Calculated properties

Fe1 Mn1 Ti2 (P4/mmm, tetragonal) by PBEsol → volume 13 Å³/atom
O3 Sc1 Y1 (R-3c, rhombohedral) by PBEsol → volume 12 Å³/atom
Ge1 Si7 (Pm, monoclinic) by MACE-MPA-0 (machine-learned potential) → formation energy 0.0 eV/atom
Al2 As1 P1 (R3m, rhombohedral), biaxially strained by +1.2% in the (0001) plane by PBE → static dielectric constant 11
Al1 Ge1 Na1 (F-43m, cubic) by WC → calculated band gap 0.2 eV
Ge3 Pb1 (Cm, monoclinic) by PBEsol → lowest optical phonon at the zone centre (negative if imaginary) 15.00 cm⁻¹
Ag1 Au1 F7 Ni2 (Imma, orthorhombic) by PBE+U → largest spin moment on one atom 1.840 μB
Co3 Fe2 Ni2 (I4mm, tetragonal), under uniaxial strain of +2.4% in the [110] direction by MEAM (force field) → energy relative to the unstrained cell 2.699 meV/atom, uniaxial stress, positive in tension 3.273 GPa
hexagonal BaTiS3 (P6_3/mmc, hexagonal) by LDA → volume 21 Å³/atom; vs measured: volume = 22.92 Å³/atom (diffraction)
ZrSi5C3Ge3 (P3m1) by PBE → formation energy 0.2 eV/atom
Hf3SSe5 (R3), +1% biaxial strain in the (0001) plane by HSE06@PBE → calculated band gap 1.4 eV
FeNi3B4 (Cm), +0.75% shear strain between [010] and [001] by PBEsol → calculated band gap 0.0 eV
Ir2Pt3PdSi3 (Amm2) by r2SCAN (remark: doubtful: it includes the strain energy of another functional's geometry) → formation energy -0.5 eV/atom
La1 Na1 O6 Ti2 (I-42m, tetragonal), at a pressure of 4 GPa by PBEsol → volume 11 Å³/atom
Al2 As7 Ga2 In3 (R3m, rhombohedral), biaxially strained by +0.5% in the (0001) plane by PET-OMat-S (machine-learned potential) → volume 26 Å³/atom
Ti1 Zr1 (Pm-3m, cubic) by EAM (force field) (remark: without LO-TO splitting) → highest zone-center phonon frequency 228 cm-1
In1 Se1, isolated sheet, isotropic in-plane strain of +0.5% by HSE06 → calculated band gap 2.1 eV
Bi1 K1 O6 Ti2 (P4/mmm, tetragonal), at a pressure of 5 GPa by WC → calculated band gap 1.9 eV; vs measured: K0.5Bi0.5TiO3 (alloy, P4mm) at ambient pressure: optical gap = 3.01 eV (ceramic, direct-gap Tauc plot, UV-visible Tauc plot)
C1 Mn1 Ta1 (I-4m2, tetragonal) by PBE (remark: not the ground state; doubtful: it includes the strain energy of another functional's geometry) → formation energy -0.1 eV/atom
wurtzite AlAs (P63mc) by HSE06 → calculated smallest direct gap 2.528 eV; vs measured: AlAs (F-43m): smallest direct gap = 3.13 eV
Mo2 S2 Se1 Te1 (P3m1, trigonal), biaxially strained by +1.5% in the (0001) plane by GW (G0W0 from LDA) (remark: doubtful) → calculated smallest direct gap 1.488 eV
LaPb3 (Pm-3m) by PBEsol → volume 29 Å³/atom; vs measured: volume = 29.52 Å³/atom (diffraction)
InGa2P3 (I-4m2), -3.6% uniaxial strain along [100], other dimensions held by r2SCAN → lowest optical phonon at the zone centre (negative if imaginary) 73.74 cm⁻¹, mean electronic relative permittivity 9.363, long-wavelength refractive index (mean over directions) 3.060
cubic GaN by GFN1-xTB (tight binding) → Vickers hardness (empirical estimate) 8.219 GPa, longitudinal speed of sound in a polycrystal 5.616 km/s, transverse speed of sound in a polycrystal 3.179 km/s, elastic Debye temperature 448.7 K; vs measured: Knoop hardness = 1830 kgf/mm² (zincblende); GaN (P63mc): longitudinal speed of sound = 7.8 km/s (from the single-crystal elastic constants), transverse speed of sound = 4.44 km/s (from the single-crystal elastic constants), Debye temperature = 608 K